Zr₂O₃Se [#129] | HSE | calculated band gap: 2.6 eV
In₅Sc₄MgTe₁₀ [#12] | r²SCAN+rVV10 | calculated band gap: 0.0 eV
NdCsTe₂ [#166] | DD-r²SCANH (remark: 4f levels left out) | calculated band gap: 2.4 eV
KCaY(PO4)2 [P64] | r²SCAN | calculated band gap: 5.6 eV
ZnAl6SiP8 [P3m1] | HSE | calculated band gap: 1.6 eV
Sc₂Rb₂Te₃S [#160] | DD-r²SCANH with spin-orbit coupling | calculated band gap: 1.3 eV
In2S3 [I41/amd] | HSE | calculated band gap: 1.9 eV; vs observed: band gap 2.1 eV (β, indirect)
Zr₆Hf₆Mg₂CaLi₁₈N₂₄ [#12] | HSE | calculated band gap: 2.0 eV
Zr₁₂Sn₂RuO₃₂P [#121] | HSE | calculated band gap: 2.6 eV
Mo₂Li₅NaTe₃Se₄ [#149] | HSE | calculated band gap: 0.2 eV
SbB₇O₁₂ [#1] | HSE | calculated band gap: 6.2 eV
3R-MoSe₂ | DD-r²SCANH with spin-orbit coupling | calculated band gap: 1.3 eV; vs observed: MoSe2 (R3m): optical gap 1.54 eV (nanostructure, 1 layer, photoluminescence)
GaAg₂BSe₄ [#82] | HSE | calculated band gap: 1.9 eV
SnMg₂₅Se₂₇ [#107] | r²SCAN+rVV10 | calculated band gap: 0.8 eV
Cu₃KSe₂ [#164] | HSE | calculated band gap: 2.2 eV
ScZn₂SbO₆ [#146] | G0W0 with spin-orbit coupling | calculated band gap: 5.0 eV
Sr₂LiAsSe [#194] | HSE | calculated band gap: 2.0 eV
WBSe2S [R3m] | HSE06+D3 | calculated band gap: 1.7 eV
Sr3Mg2RuO3 [P4/nmm] | r²SCAN+rVV10 | calculated band gap: 0.0 eV
Ta2O5 [C2221] | HSE | calculated band gap: 4.5 eV; vs observed: Ta2O5 (phase not stated): band gap 3.9 eV
β-HfNBr [#166] | HSE | calculated band gap: 2.9 eV
NiZrSiTe [#129] | r²SCAN | calculated band gap: 0.0 eV
LaNa₃H₂O₂ [#139] | HSE | calculated band gap: 4.5 eV
BiAuSb [#198] | r²SCAN | calculated band gap: 0.0 eV
Hf₄ThPb₅O₁₅ [#161] | HSE | calculated band gap: 3.9 eV
Cd₂₀Li₃SbSe₂₄ [#146] | HSE | calculated band gap: 0.9 eV
Ga3Al4SbAs6 [R3] | HSE | calculated band gap: 2.0 eV
X1 phase Y₂SiO₅ | HSE | calculated band gap: 6.5 eV; vs observed: Y2SiO5 (C2/c): optical gap 6.69 eV (8 K)
monoclinic MnCoLa₂O₆ | HSE | calculated band gap: 2.7 eV
Mg₈Bi₂Te₅ [#156] | HSE | calculated band gap: 1.4 eV
Ga₂InS₄ [#44] | r²SCAN+rVV10 | calculated band gap: 2.2 eV
Y₂Ba₂O₅ [#12] | r²SCAN | calculated band gap: 3.3 eV